{"compound": "Y2AcPd", "space_group": "Pnma", "method": "DFT (r2SCAN)", "formation energy from the elements [eV/atom]": -0.44}
{"compound": "luzonite Ga3AlAs4", "method": "hybrid DFT (HSE06)", "calculated min. direct gap [eV]": 1.74, "observed": "Ga0.75Al0.25As (alloy, F-43m): band gap 1.81 eV (film, 300 K, direct, reflectivity)"}
{"compound": "HfN-gated stack of 2.5-nm-thick HfO2 on 0.5-nm-thick SiO2 containing 3 oxygen-plane C, 2 contact-plane W and 1 second-plane C", "method": "Tsu-Esaki tunnelling with the PBEsol/HSE06 barrier and PBEsol band mass", "log₁₀ of the leakage current density through the gate stack [A/cm²]": -5.59}
{"compound": "palmierite-type strontium orthophosphate", "method": "PBEsol ΔSCF, scaled to measurement", "E_abs(Ce³⁺, lowest 4f→5d) [eV]": 4.38, "Ce³⁺ 5d–4f emission energy [eV]": 3.95}
{"compound": "SrAl2", "space_group": "P4/nmm", "method": "DFT (r2SCAN)", "formation energy from the elements [eV/atom]": -0.28}
{"compound": "EuCu", "space_group": "Pm-3m", "method": "DFT (r2SCAN)", "maximum atomic magnetic moment μ_max [μ_B]": 6.87, "magnetic polarization J [T]": 1.83, "magnitude of the spin polarisation of the Fermi-level density of states [%]": 42, "FM stabilisation energy against the most favourable competing order [meV per magnetic atom]": 4}
{"compound": "defect chalcopyrite mercury thiogallate", "method": "DFT (r2SCAN)", "calculated band gap [eV]": 2.05, "observed": "band gap 2.84 eV (single crystal, photoelectric measurements)"}
{"compound": "Si: silicon with 1 C, 1 P and 1 H added, and 1 Si removed, in charge state +2, structure 925d74", "method": "Our DFT code (PBEsol)", "relative energy (starting structure = 0) [eV]": 0.11}
{"compound": "Pt/Re/Ru(0001) surface strained by +1% and held at 190 °C", "method": "VASP (RPBE)", "d-band center [eV]": -2.75, "energy change of the most favourable swap with the second atomic layer [eV]": 1.18, "ΔE_ads(CO) [eV]": -0.886, "M–CO stretching frequency of atop CO [1/cm]": 426, "atop CO C-O stretch [1/cm]": 2069}
{"compound": "cubic platinum dibismuthide", "method": "r2SCAN+rVV10", "V/N [Å³/atom]": 25.4, "observed": "volume 25.08 Å³/atom (diffraction)"}
{"compound": "ThTc2Si2", "space_group": "I4/mmm", "method": "DFT (r2SCAN)", "formation energy from the elements [eV/atom]": -0.69}
{"compound": "CoSi2 on Si, type A, Ir first, 1/3 B in plane 2, doped to 3 × 10²⁰ cm⁻³", "method": "Our DFT code (PBE)", "separation work [J/m2]": 2.27, "penetration of E_F into the bands of the slab [eV]": 0.00, "log10 specific contact resistivity, p-type [Ω cm²]": -8.81}